Calculations on orthorhombic TiV [Imma] with DFT (r2SCAN) (remark: doubtful: the cell's symmetry or starting geometry may have kept it from a lower structure) yield a unit-cell edge length a of 3.110 Å, a lattice parameter b of 4.452 Å and a c of 8.798 Å. Calculations on tetragonal In4PAsSb2 [I-4] with DFT (r2SCAN) yield a unit-cell edge length a of 6.285 Å, a c of 12.51 Å, a volumetric mass density of 5.436 g cm⁻³ and an average nearest-neighbor distance ⟨dNN⟩ of 2.652 Å. With DFT (r2SCAN), we obtain for tetragonal ordered Sc0.5Al0.5N [P4/mmm] (ε_biax = -0.8% in the (001) plane) a unit-cell edge length a of 3.025 Å, a c of 4.348 Å, a volumetric mass density of 4.171 g cm⁻³, an average nearest-neighbor distance ⟨dNN⟩ of 2.139 Å, a shortest center-to-vertex distance in the N coordination polyhedron of 2.139 Å and a longest N–neighbour distance in the first coordination sphere of 2.174 Å. Measurements on Fe3Pt (Pm-3m) find a = 3.87 Å (diffraction). With DFT (r2SCAN), we obtain for L12-ordered Fe3Pt a unit-cell edge length a of 3.744 Å, a volumetric mass density of 11.47 g cm⁻³, an average nearest-neighbor distance ⟨dNN⟩ of 2.647 Å, a shortest center-to-vertex distance in the Fe coordination polyhedron of 2.647 Å and a longest Fe–neighbour distance in the first coordination sphere of 2.647 Å. With DFT (r2SCAN), we obtain for trigonal Al2NP [P3m1] a unit-cell edge length a of 3.481 Å, a c of 11.41 Å, a volumetric mass density of 2.745 g cm⁻³, an average nearest-neighbor distance ⟨dNN⟩ of 2.038 Å, a shortest center-to-vertex distance in the Al coordination polyhedron of 1.866 Å and a longest Al–neighbour distance in the first coordination sphere of 2.358 Å. With DFT (r2SCAN), we obtain for tetragonal SrNiC [P42/mmc] a unit-cell edge length a of 3.629 Å, a c of 8.119 Å, a volumetric mass density of 4.917 g cm⁻³, an average nearest-neighbor distance ⟨dNN⟩ of 2.117 Å and an average distance d_avg from Sr to the 4 nearest atoms of 2.723 Å. Calculations on tetragonal CuAl5 [P4/mmm] with DFT (r2SCAN) yield a unit-cell edge length a of 2.820 Å, a c of 11.33 Å, a volumetric mass density of 3.657 g cm⁻³ and an average nearest-neighbor distance ⟨dNN⟩ of 2.697 Å. Calculations on Ga2SSe2 [Imm2] with DFT (r2SCAN) yield a unit-cell edge length a of 3.834 Å, a lattice parameter b of 11.39 Å, a c of 5.553 Å, a volumetric mass density of 4.511 g cm⁻³ and an average nearest-neighbor distance ⟨dNN⟩ of 2.304 Å. Calculations on La2Ru2GeSi [P4mm] (at 4 GPa) with DFT (r2SCAN) yield a unit-cell edge length a of 4.251 Å, a c of 6.910 Å, a volumetric mass density of 7.723 g cm⁻³, an average nearest-neighbor distance ⟨dNN⟩ of 2.643 Å, a shortest center-to-vertex distance in the Ge coordination polyhedron of 2.495 Å and a longest Ge–neighbour distance in the first coordination sphere of 2.495 Å. Calculations on ClF [P21/c] with HSE06+D3 (remark: doubtful: two programs disagree under rVV10) yield a unit-cell edge length a of 6.427 Å and a c of 6.904 Å. Calculations on orthorhombic CsCuSe [Cmcm] (-2.4% uniaxial strain parallel to [100]) with DFT (r2SCAN) yield a unit-cell edge length a of 5.404 Å, a lattice parameter b of 15.58 Å, a c of 5.178 Å, a volumetric mass density of 4.197 g cm⁻³, an average nearest-neighbor distance ⟨dNN⟩ of 2.737 Å and a shortest center-to-vertex distance in the Se coordination polyhedron of 2.268 Å. As measured, NbAu2 (P6/mmm) has a = 4.61, c = 2.72 Å (diffraction). Calculations on NbAu2 [P6/mmm] with DFT (r2SCAN) yield a unit-cell edge length a of 4.663 Å, a c of 2.743 Å, a volumetric mass density of 15.66 g cm⁻³ and an average nearest-neighbor distance ⟨dNN⟩ of 2.709 Å. With DFT (r2SCAN), we obtain for tetragonal LaYAl2 [P4/mmm] a unit-cell edge length a of 3.718 Å, a c of 7.382 Å, a volumetric mass density of 4.585 g cm⁻³ and an average nearest-neighbor distance ⟨dNN⟩ of 3.162 Å. Calculations on rhombohedral YSc2In2N5 [R-3m] (ε_biax = -2.25% in the (0001) plane) with DFT (r2SCAN) yield a unit-cell edge length a of 3.238 Å, a c of 40.15 Å, a volumetric mass density of 6.537 g cm⁻³, an average nearest-neighbor distance ⟨dNN⟩ of 2.287 Å, a shortest center-to-vertex distance in the Sc coordination polyhedron of 2.249 Å and a longest Sc–neighbour distance in the first coordination sphere of 2.277 Å. Calculations on lithium niobate-type ZnGeO3 with DFT (r2SCAN) yield a unit-cell edge length a of 5.016 Å, a c of 13.05 Å, a volumetric mass density of 6.516 g cm⁻³, an average nearest-neighbor distance ⟨dNN⟩ of 1.892 Å and an average distance d_avg from Ge to the 6 nearest atoms of 1.911 Å. Calculations on tetragonal Cd2Hg2ZnS5 [I-4m2] (ε_biax = -1.5% in the (001) plane) with hybrid DFT (HSE06) yield a unit-cell edge length a of 4.032 Å, a c of 29.80 Å, a volumetric mass density of 5.839 g cm⁻³, an average nearest-neighbor distance ⟨dNN⟩ of 2.489 Å, a shortest center-to-vertex distance in the S coordination polyhedron of 2.377 Å and a longest S–neighbour distance in the first coordination sphere of 2.550 Å.